DFT results

RuNi₃Si₈ in R-3m
functional: GFN1-xTB (tight binding)
volume: 15.2 Å³/atom

delta-molybdenum mononitride in P6₃mc, uniaxially strained by -4.5% along [0001]
functional: PBEsol
remark: doubtful: the average over energy may be far from the value at the Fermi level itself, and can even change the other way
density of states within about 0.4 eV of the Fermi level: 0.368 states/eV per atom

GeSn7 in P-43m
functional: PBEsol
density of states within about 0.2 eV of the Fermi level: 0.077 states/eV per atom

rock-salt SiC in Fm-3m
functional: PET-OMAD-S (machine-learned potential)
shear modulus (Hill average): 283.3 GPa
Young's modulus (Hill average): 622.7 GPa
energy relative to the P63mc structure: 657.3 meV/atom
measured: SiC (4H, P63mc): Young's modulus 480 GPa (single crystal, 298 K, p-type layer, doubly-clamped beams, resonant beam frequency); SiC (α, P63mc): shear modulus 191 GPa (polycrystal, dynamic resonance)

GdYPt₂Pb₂ in R3m
functional: PBEsol
volume: 24.8 Å³/atom

Lu2Si2O7 in P21/m
functional: r2SCAN
electron effective mass: 0.44 m_e

TiSiC₂ in P6₃mc
functional: PBEsol
lowest optical phonon at the zone centre (negative if imaginary): 103.4 cm⁻¹

TiNi (nitinol) in P4/nmm, +1% isotropic strain within the (001) plane
functional: PBEsol
lattice constant a: 3.092 Å
lattice constant c: 5.556 Å
density: 6.662 g/cm³
mean distance to the nearest neighbour: 2.481 Å
shortest distance from Ti to its first shell of neighbours: 2.481 Å
longest distance from Ti to its first shell of neighbours: 3.092 Å
measured: unstrained TiNi (phase not stated): density 6.45 g/cm³ (near-equiatomic alloy)

Ga₃As₂P in I-4m2
functional: PET-OMAD-S+D3(BJ) (machine-learned potential)
volume: 21.1 Å³/atom

TiCrTe₂ in P-3m1
functional: MACE-MPA-0 (machine-learned potential)
remark: doubtful: it relaxed to a cell whose proportions differ from the given one's by over 8%
shear modulus (Hill average): 24.96 GPa
Young's modulus (Hill average): 66.55 GPa
elastic constant C11: 86.16 GPa
elastic constant C12: 51.63 GPa
elastic constant C13: 60.39 GPa
elastic constant C33: 80.99 GPa

PbHfO₃ (lead hafnate) in Pbam, uniaxially strained by +1% along [010]
functional: PBE
energy relative to the unstrained cell: 0.842 meV/atom
uniaxial stress, positive in tension: 2.054 GPa

PbSi5C4Ge2 in R3
functional: MACE-MPA-0 (machine-learned potential)
shear modulus (Hill average): 37.77 GPa
Young's modulus (Hill average): 100.2 GPa
elastic constant C11: 145.6 GPa
elastic constant C12: 65.90 GPa
elastic constant C13: 66.55 GPa
elastic constant C33: 186.1 GPa

BP (boron phosphide) in R-3m
functional: PBE0@PBE
calculated band gap: 2.06 eV
measured: BP (zinc blende, F-43m): band gap 2.0 eV

Ba₂LiAlO₄ in P4/mmm
functional: SevenNet-0 (machine-learned potential)
formation energy: -2.46 eV/atom

Y₂TaNbO₈ in C2, -2% isotropic strain within the (001) plane
functional: SevenNet-l3i5 (machine-learned potential)
energy relative to the unstrained cell: 6.223 meV/atom
mean in-plane stress, positive in tension: -4.121 GPa

BaSnS₃ in Imma
functional: SCAN
volume: 25.4 Å³/atom

spinel copper cobalt sulfide
functional: CHGNet 0.3.0 (machine-learned potential)
volume: 15.3 Å³/atom
measured: volume 15.14 Å³/atom (diffraction)

BaSrTi2O6 in Pm, +2.4% biaxial strain in the (100) plane, other dimensions held
functional: rVV10
hole mass (harmonic mean over directions): 1.259 m_e

LaTaN2O in Fmmm
functional: GW (G₀W₀@PBEsol)
calculated band gap: 1.42 eV
measured: LaTaN2O (phase not stated): optical gap 2.0 eV (powder, diffuse reflectance onset)

CaNiSi₂O₆ in C2/c
functional: r2SCAN
calculated band gap: 3.15 eV

alpha-cristobalite silica
functional: PBEsol
volume: 14.9 Å³/atom
measured: volume 14.35 Å³/atom (diffraction)

NaBaHfBiO6 in P42/mmc
functional: PBE
energy relative to the F-43m order: 0.116 meV/atom

ordered GaSe₀.₅S₀.₅ in P-6m2
functional: GW (G₀W₀@PBE)
calculated band gap: 2.05 eV

ordered Sc₀.₅Al₀.₅N in I4₁/amd
functional: RPBE
formation energy: -1.48 eV/atom

CsCl-type CsBr in Pm-3m
functional: PBE
remark: doubtful
hole mass (harmonic mean over directions): 1.411 m_e

ordered Ta₀.₇₅Nb₀.₂₅C in P2/c
functional: PBEsol
density: 12.95 g/cm³
mean distance to the nearest neighbour: 2.211 Å
lattice constant a: 5.446 Å
lattice constant b: 6.275 Å
lattice constant c: 5.445 Å
β of the conventional cell: 109.6 °

ordered Cd₀.₂Mg₀.₈O in I-4m2
functional: SCAN
remark: doubtful
hole mass (harmonic mean over directions): 1.618 m_e

PbSiP₂ in P3m1
functional: RPBE+D3
calculated smallest direct gap: 0.797 eV

HfTi₆N₇ in C2/m, uniaxially strained by -0.8% along [001]
functional: r2SCAN
density of states within about 0.4 eV of the Fermi level: 0.393 states/eV per atom
energy relative to the unstrained cell: 0.894 meV/atom
uniaxial stress, positive in tension: -3.377 GPa

NbSeTe, freestanding sheet, in-plane εxx = εyy = -1%
functional: PBEsol
work function: 5.06 eV

ordered Sn₀.₁₂₅Ge₀.₁₂₅Si₀.₇₅ in Amm2, uniaxially strained by +1.6% along [010]
functional: GFN1-xTB (tight binding)
volume: 23.5 Å³/atom

Li2O in Fm-3m, at 16 GPa
functional: rigid-ion Morse (force field)
volume: 7.5 Å³/atom
measured: Li2O (Fm-3m) at ambient pressure: volume 8.23 Å³/atom (diffraction)